Calculated properties

1. ordered WReSe0.5Te3.5 (P3m1, trigonal): DFT (r2SCAN) magnetic moment per atom 0.2 μB per atom
2. FeNi (Pm-3m): DFT (LDA) magnetic moment per atom 1.7 μB per atom; vs lab value: FeNi (alloy, Fm-3m): saturation moment per atom = 1.64 μB (magnetic induction)
3. La4FeCoO8 (Cmmm): DFT (r2SCAN) magnetic moment per atom 0.1 μB per atom
4. FeB (Pnma, orthorhombic), -3% [100] uniaxial strain: DFT-PBEsol magnetic moment per atom 0.5 μB per atom; vs lab value: unstrained FeB (FeB type, Pnma): saturation moment per atom = 0.56 μB (bulk magnetic measurements)
5. CdCu2O3 (P3m1, trigonal), ε_biax = +1.6% in the (0001) plane: DFT-PBEsol magnetic moment per atom 0.1 μB per atom
6. FeMn2CSn (P4/mmm, tetragonal), +1.5% [100] uniaxial strain: DFT-PBEsol magnetic moment per atom 0.8 μB per atom
7. CoCu (P63/mmc, hexagonal), +1.6% [1-100] uniaxial strain: DFT-PBEsol magnetic moment per atom 0.8 μB per atom
8. CrTiHfN3 (Imm2, orthorhombic), ε_biax = +1% in the (001) plane: BLYP magnetic moment per atom 0.3 μB per atom
9. Mn2PCl (R-3m, rhombohedral), at 3 GPa: DFT-PBE magnetic moment per atom 0.0 μB per atom
10. Fe2CoCu (I4/mmm): DFT (r2SCAN) magnetic moment per atom 1.8 μB per atom
11. NiAs-type MnSb: RPBE magnetic moment per atom 1.6 μB per atom; vs lab value: saturation moment per atom = 1.75 μB
12. MnCoB2 (Pmn21, orthorhombic), +1% strain along [100], no Poisson relaxation: DFT (LDA) magnetic moment per atom 0.5 μB per atom; vs lab value: unstrained Co0.5Mn0.5B (alloy, Pnma): saturation moment per atom = 0.4245 μB (VSM)